Simulation summary

formula & space group & case & measured & theory & volume [Å³ per atom] \\
\hline
NaNGeO & R3m & - & - & PBE & 18.8 \\
TiSiC$_2$ & R3m, #160 & +1% biaxial strain in the (0001) plane & - & PBEsol & 11.8 \\
geikielite (magnesium titanate) & - & - & volume = 10.25 Å³/atom (diffraction) & PBE & 10.5 \\
rutile germanium dioxide & P4$_2$/mnm, #136 & - & volume = 9.20 Å³/atom (diffraction) & PBE & 9.9 \\
rock-salt HfN & Fm-3m & - & volume = 11.53 Å³/atom (diffraction) & PBE & 11.8 \\
rhombohedral potassium niobate & - & at 6 GPa & KNbO3 (P4mm) at ambient pressure: volume = 12.98 Å³/atom (diffraction) & PBEsol & 12.4 \\
fluorite-type tin dioxide & Fm-3m, #225 & - & SnO2 (P42/mnm): volume = 11.91 Å³/atom (diffraction) & PBEsol & 11.0 \\
zinc-blende ZnS & - & +2.4% biaxial strain in the (001) plane & unstrained ZnS (F-43m): volume = 19.78 Å³/atom (diffraction) & Stillinger-Weber (force field) & 20.1 \\